DFT results

Measurements on Cu4O3 (I41/amd) find an ordered moment of 0.46 μB (for Cu, on Cu²⁺, the only magnetic site, by neutron diffraction, on a natural single crystal). Within BLYP, copper oxide (Cu4O3) (I41/amd, tetragonal) is found to have a near-Fermi-level density of states (DOS, window half-width ≈ 0.4 eV) of 0.420 states/eV per atom, a spin polarization P close to the Fermi level of 7.90 % and a maximum atom-resolved spin moment of 0.299 μB.
The (001) face of potassium aluminum niobium oxide (KAl2NbO6) (C2/c, monoclinic) (11.3 Å thick) was studied in r2SCAN, where its calculated E_g equals 2.77 eV.
Within PBEsol, a Mg2SeTe(110) slab (I-42d, tetragonal) (4.4 Å thick) is found to have a VBM depth below vacuum of 6.17 eV.
Within r2SCAN, neutral interstitial potassium (K_{i}) in potassium manganese selenide (K2MnSe2) (Ibam, orthorhombic) (periodic cell with 30 atoms) (remark: not the ground state; doubtful: the moment doesn't fit the electron count, so bands are partly filled on this k-mesh) is found to have a total spin moment per cell of 29.11 μB and a maximum atom-resolved spin moment of 4.395 μB.
A neutral vanadium antisite on the tantalum site in vanadium niobium tantalum carbide (V2NbTa2C5) (R-3m, rhombohedral) (periodic cell with 40 atoms) was studied in HISS (remark: doubtful: the cells may differ in a second way, such as a distortion that only some of them made, so their differences needn't come from the stated change), where its near-Fermi-level density of states (DOS, window half-width ≈ 0.4 eV) equals 0.291 states/eV per atom.
Within N12-SX, a Ba4As2O(100) slab (I4mm, tetragonal) (5.1 Å thick) is found to have a calculated minimum direct energy gap of 1.111 eV.
Sc4Ir2Au intermetallic (R-3m, rhombohedral) was studied in LDA, where its near-Fermi-level density of states (DOS, window half-width ≈ 0.4 eV) equals 0.597 states/eV per atom.
AlB2P3 (Pmm2, orthorhombic) was studied in r²SCANh, where its calculated largest energy gap near the Fermi level equals 1.206 eV and its calculated energy separation between the highest filled and lowest empty states equals 1.206 eV.
Within r2SCAN, cadmium zinc sulfide (Cd4ZnS5) (R3m, rhombohedral) is found to have a calculated E_g of 1.62 eV.
strontium molybdenum tungsten oxide (Sr4MoWO8) (Cmmm, orthorhombic) was studied in PBEsol+DMFT, where its largest persistent d-electron local moment in the paramagnet equals 1.746 μB, its largest unscreened (instantaneous) d-shell local moment equals 2.272 μB and its mass enhancement m*/m equals 2.706.
Experiment gives undoped Ta2O5 (phase not stated) a band gap of 4.0 eV. Neutral hydrogen in an interstitial position (H_{i}) in tantalum oxide (Ta2O5) (Cmcm, orthorhombic) (periodic cell with 42 atoms) was studied in r2SCAN, where its calculated largest energy gap near the Fermi level equals 3.641 eV and its calculated energy separation between the highest filled and lowest empty states equals 0.000 eV.
A neutral chromium vacancy (VCr) in CrCo2Ge Heusler alloy (periodic cell with 32 atoms) was studied in PBEsol, where its near-Fermi-level density of states (DOS, window half-width ≈ 0.4 eV) equals 0.832 states/eV per atom, its spin polarization P close to the Fermi level equals 74.32 %, its total spin moment per cell equals 26.01 μB and its maximum atom-resolved spin moment equals 1.875 μB.
a Li2Ba2SbBi(11-20) slab (P-6m2, hexagonal) (7.4 Å thick) was studied in LDA, where its VBM depth below vacuum equals 3.52 eV.
WRu2Al (Fm-3m) was studied in vdW-DF-cx, where its near-Fermi-level density of states (DOS, window half-width ≈ 0.2 eV) equals 1.189 states/eV per atom and its average Fermi velocity equals 2.363 10⁵ m/s.
Within r2SCAN, a palladium substitutional on platinum (PdPt) (site 3 of 3) in Co3Pt5 intermetallic (P4/mmm, tetragonal) (x_Pd = 5%) is found to have a near-Fermi-level density of states (DOS, window half-width ≈ 0.4 eV) of 0.782 states/eV per atom, a spin polarization P close to the Fermi level of -50.85 %, a total spin moment per cell of 31.53 μB and a maximum atom-resolved spin moment of 2.232 μB.
The (110) face of lithium iridium oxide (Li4IrO4) (I4/m, tetragonal) (10.1 Å thick) was studied in r²SCAN+D3(BJ)-ATM (remark: not the ground state), where its VBM depth below vacuum equals 4.50 eV.